Computed values

- cubic RbBr(100) with a hexagonal LiO(101̄2) overlayer: r2SCAN+rVV10 interface separation energy 0.532 J/m2, shortest interatomic distance across the interface 2.61 angstrom, interface dipole potential 0.979 eV
- tetragonal Sr₂TiO₄(001)/tetragonal CuInS₂(110) stack, coincidence cell 2: r2SCAN+rVV10 with HSE06 band edges valence band step from CuInS₂ to Sr₂TiO₄ -2.01 eV, conduction band step from CuInS₂ to Sr₂TiO₄ 0.340 eV
- cubic TaN(100) with a tetragonal Ta₃B₂(110) overlayer: r2SCAN+rVV10 interface separation energy 4.08 J/m2, shortest interatomic distance across the interface 2.18 angstrom, contact potential difference 1.88 eV
- hexagonal PrBr₃(101̄0) with a trigonal BaMg₂As₂(0001) overlayer: r2SCAN+rVV10 interface separation energy 0.299 J/m2, shortest interatomic distance across the interface 2.80 angstrom, interface dipole potential -0.362 eV
- fluorite CaF₂(111)/rhombohedral Bi₂Te₂Se(0001) stack: r2SCAN+rVV10 with HSE06 band edges valence band step from Bi₂Te₂Se to CaF₂ -4.65 eV, conduction band step from Bi₂Te₂Se to CaF₂ 4.55 eV
- Fd-3m MgAl2O4(100) on Fd-3m ZnGa2O4(100), fit 2: r2SCAN+rVV10 with HSE06 band edges valence band step from ZnGa₂O₄ to MgAl₂O₄ -0.197 eV, conduction band step from ZnGa₂O₄ to MgAl₂O₄ 2.65 eV
- c-BN(100) with a rock-salt PaAs(100) overlayer: r2SCAN+rVV10 (remark: this method failed a lab check: work of separation) interface separation energy 2.87 J/m2
- monoclinic Ba₂ZnO₃(001) with a cubic LaS(100) overlayer: r2SCAN+rVV10 shortest interatomic distance across the interface 2.30 angstrom, interface dipole potential 0.929 eV
- orthorhombic GeSe(001) with a SiC(110) (F4̄3m) overlayer: r2SCAN+rVV10 interface separation energy 1.25 J/m2, shortest interatomic distance across the interface 2.03 angstrom, interface dipole potential 0.882 eV
- Immm CsO(011) on P-3m1 Nd2O2S(01-11): r2SCAN+rVV10 interface separation energy 0.239 J/m2, shortest interatomic distance across the interface 3.34 angstrom, interface dipole potential -0.572 eV
- cubic LaPt₂(100) with a tetragonal ZrAl₃(001) overlayer: r2SCAN+rVV10 interface separation energy 3.71 J/m2, shortest interatomic distance across the interface 2.52 angstrom, contact potential difference 0.222 eV
- Pnma ZrPtGe(001) on R-3m KLuS2(0001): r2SCAN+rVV10 (remark: this method failed a lab check: work of separation) interface separation energy 0.527 J/m2
- Ia-3 La2O3(110) on I-42d CdSiAs2(110): r2SCAN+rVV10 interface separation energy 1.47 J/m2, shortest interatomic distance across the interface 1.65 angstrom, interface dipole potential -2.97 eV
- interface of Al₀.₃₇₅Ga₀.₆₂₅As₀.₂₅Sb₀.₇₅ with Al₀.₃₁₂₅Ga₀.₆₈₇₅Sb, pseudomorphic on AlSb(001): HSE06 + spin-orbit coupling conduction band step from Al₀.₃₇₅Ga₀.₆₂₅As₀.₂₅Sb₀.₇₅ to Al₀.₃₁₂₅Ga₀.₆₈₇₅Sb 0.216 eV, valence band step from Al₀.₃₁₂₅Ga₀.₆₈₇₅Sb to Al₀.₃₇₅Ga₀.₆₂₅As₀.₂₅Sb₀.₇₅ -0.0437 eV, calculated bandgap of Al₀.₃₇₅Ga₀.₆₂₅As₀.₂₅Sb₀.₇₅ 0.707 eV, calculated bandgap of Al₀.₃₁₂₅Ga₀.₆₈₇₅Sb 0.880 eV
- double perovskite strontium yttrium tantalate: r²SCAN calculated band gap Eg 4.4 eV; vs experiment: optical gap 4.7 eV (at room temperature, from the onset of optical absorption)
- hexagonal Ni₃N(112̄1) with a tetragonal Y₂BiO₂(101) overlayer, coincidence cell 4: r2SCAN+rVV10 interface separation energy 1.62 J/m2, shortest interatomic distance across the interface 2.02 angstrom, contact potential difference -1.23 eV
- stack of two CaB₂N₂H₁₀ monolayers: r2SCAN+rVV10 separation work 0.274 J/m2, interlayer sliding stiffness 9.36 GPa/nm, vertical separation Δz from the lower layer's top atom to the upper layer's bottom atom 0.908 angstrom
- orthorhombic GeSe(100)/olivine-type BeAl₂O₄(010) stack, coincidence cell 2: r2SCAN+rVV10 with HSE06 band edges valence band step from BeAl₂O₄ to GeSe 3.99 eV, conduction band step from BeAl₂O₄ to GeSe -3.08 eV
- monoclinic Ga₂Se₃(010) with a cubic GaP(110) overlayer: r2SCAN+rVV10 interface separation energy 1.38 J/m2, shortest interatomic distance across the interface 2.32 angstrom, interface dipole potential 0.527 eV
- trigonal Ge₂As₂Te₅(0001) with an orthorhombic Cu₂SnTe₃(101) overlayer: r2SCAN+rVV10 (remark: this method failed a lab check: work of separation) interface separation energy 0.477 J/m2
- P42/mnm ZnF2(101) on Fm-3m CrN(100): r2SCAN+rVV10 interface separation energy 1.45 J/m2, shortest interatomic distance across the interface 2.01 angstrom, interface dipole potential 0.629 eV
- hexagonal K₃P(0001) with a CaCu5-type YCo₅(0001) overlayer: r2SCAN+rVV10 shortest interatomic distance across the interface 3.34 angstrom, interface dipole potential 2.58 eV
- rhombohedral Sr₂NBr(101̄4) with a tetragonal InGaAs₂(112) [zincblende (110)] overlayer: r2SCAN+rVV10 interface separation energy 0.735 J/m2, shortest interatomic distance across the interface 2.24 angstrom, interface dipole potential 2.06 eV
- zinc-blende AlSb(100) with a cubic ScN(100) overlayer: r2SCAN+rVV10 interface separation energy 1.18 J/m2, shortest interatomic distance across the interface 1.87 angstrom, interface dipole potential -2.00 eV
- cubic ZrN(100) with a hexagonal ScB₂(101̄1) overlayer: r2SCAN+rVV10 interface separation energy 1.95 J/m2, shortest interatomic distance across the interface 2.44 angstrom, contact potential difference 1.62 eV
- bcc Ta(110) deposited on tetragonal Zr₃GeO₈(101), coincidence cell 2: r2SCAN+rVV10 with HSE06 band edges (remark: this method failed a lab check: a barrier's change between two metals on one substrate) φBn 1.33 eV, φBp 4.38 eV
- trigonal SrZn₂P₂(0001) with a cubic Rb₂Te(111) overlayer, coincidence cell 2: r2SCAN+rVV10 interface separation energy 0.334 J/m2, shortest interatomic distance across the interface 2.93 angstrom, interface dipole potential -2.25 eV
- Pm-3m TiRu(100) on Fm-3m K2PtCl6(100): r2SCAN+rVV10 shortest interatomic distance across the interface 2.35 angstrom, interface dipole potential 0.0835 eV
- interface of Mg₀.₂₅Zn₀.₇₅O with ZnO, pseudomorphic on ZnO(0001): HSE06 + spin-orbit coupling (remark: this method failed a lab check: barrier for holes) valence band step from ZnO to Mg₀.₂₅Zn₀.₇₅O -0.203 eV
- cubic InSb(110) with an orthorhombic SrSn(010) overlayer: r2SCAN+rVV10 shortest interatomic distance across the interface 3.09 angstrom, interface dipole potential -2.25 eV
- GeSe monolayer supported on Cu(100): r2SCAN+rVV10 with HSE06 band edges (remark: the sheet didn't stay whole; this method failed a lab check: a barrier's change between two contacts, against spectra) φBn 0.823 eV, φBp 1.05 eV
- interface of K₀.₅Na₀.₅Ta₀.₇₅Nb₀.₂₅O₃ with AgTaO₃, pseudomorphic on SrTiO₃(001): a dielectric-dependent hybrid + spin-orbit coupling (remark: this method failed a lab check: barrier for electrons) conduction band step from K₀.₅Na₀.₅Ta₀.₇₅Nb₀.₂₅O₃ to AgTaO₃ 0.310 eV